First-principles data

Task: estimate the r2SCAN meta-GGA result for Ca2AlAsO6 in R-3.
Answer: density 4.59 g/cm³ and cohesive energy 5.48 eV/atom

Q: What does r2SCAN meta-GGA give for Al7Mn8Si9 in #99 (remark: the magnetic order is undecided)?
A: The net magnetic moment is 0.0 μB/atom.

Task: estimate the r²SCAN+rVV10 result for ScO2H2Br in #2.
Answer: net magnetic moment 0.0 μB/atom

Task: estimate the HSE06 hybrid DFT result for sulvanite-type NbCu3Te4 in #215.
Answer: volume 27 Å³/atom

Q: What does r2SCAN meta-GGA give for scandium monogermanide in #63?
A: The density is 5.12 g/cm³, the energy above competing phases is -41 meV/atom, the cohesive energy is 4.85 eV/atom and the states at Fermi level is 0.47 per eV per atom.

Q: What does r2SCAN meta-GGA give for Cr5Se7Cl in R3m?
A: The volume is 21 Å³/atom.

Q: What does r2SCAN meta-GGA give for LuLiO2 in #156?
A: The net magnetic moment is 0.0 μB/atom.

Q: What does r2SCAN meta-GGA give for Cu4SbTe3 in #25?
A: The formation energy is 0.0 eV/atom.

Q: What does r2SCAN meta-GGA give for antiferrodistortive europium titanate?
A: The largest atomic moment is 6.59 μB, the magnetisation is 0.00 T, the size of the spin polarisation at Fermi level is 0.0 % and the lead of parallel spins over the best other order is -5 meV per magnetic atom.
Measurements on EuTiO3 (I4/mcm) find a saturation moment per atom of 1.386 μB (powder, in a saturating field, 1.3 K, saturation magnetisation above 1.4 T).

Task: estimate the r²SCAN+rVV10 result for VNbO4 in #33.
Answer: formation energy -2.9 eV/atom

Task: estimate the GGA-PBE result for MnRbF4 in #123.
Answer: largest atomic moment 3.23 μB, magnetisation 0.46 T, size of the spin polarisation at Fermi level 100 % and lead of parallel spins over the best other order 1 meV per magnetic atom
As measured, MnRbF4 (phase not stated) has an ordered moment of 2.97 μB (for Mn, 1.5 K, neutron powder diffraction).

Task: estimate the r2SCAN meta-GGA result for Bi4PbTi3Rb in #191 (spin-unpolarized).
Answer: volume 31 Å³/atom

Q: What does r2SCAN meta-GGA give for A15 PtNb3?
A: The bulk modulus is 216 GPa.

Task: estimate the r²SCAN+rVV10 result for TlInSi2Se6 in Fdd2.
Answer: formation energy -0.6 eV/atom

Task: estimate the PBEsol+U+V (U and V by linear response) result for MoBr2F in Cmcm (element: Mo).
Answer: largest moment of an atom by PBEsol+U+V 1.67 μB

Task: estimate the r2SCAN meta-GGA result for germanium dioxide in #217.
Answer: formation energy -1.7 eV/atom
Experimentally, GeO2 (phase not stated) has a formation enthalpy of -558 kJ/mol (298 K).

Task: estimate the r²SCAN+rVV10 result for Gd2AsI2 in #164.
Answer: density 6.62 g/cm³, energy above competing phases -66 meV/atom, cohesive energy 4.60 eV/atom and states at Fermi level 0.33 per eV per atom

Q: What does r2SCAN meta-GGA give for AgPd2Si in #123?
A: The volume is 15 Å³/atom.

Q: What does r²SCAN+rVV10 with independent particles and G0W0's gap, at 589 nm give for Cs2SiH2Br4 in #139 (gap: G0W0, wavelength: 589, thickness: 500)?
A: The refractive index at 589 nm, if that lies below the direct gap is 1.64 and the birefringence at 589 nm, if that lies below the direct gap is 0.088.

Q: What does GGA-PBE give for Al4O5F2 in Amm2?
A: The net magnetic moment is 0.0 μB/atom.

Q: What does r²SCAN+rVV10 give for Tc2AcNaO6 in #31?
A: The computed band gap is 1.4 eV.

Q: What does r2SCAN meta-GGA give for Co3Li2O6 in #12 (remark: the magnetic order is undecided)?
A: The net magnetic moment is 0.0 μB/atom.

Task: estimate the GGA-PBE result for zircon-type NbBO4.
Answer: formation energy -2.5 eV/atom

Task: estimate the r2SCAN meta-GGA result for Ag2MnGaO4 in C2/m.
Answer: density 6.91 g/cm³, energy above competing phases 50 meV/atom and cohesive energy 4.31 eV/atom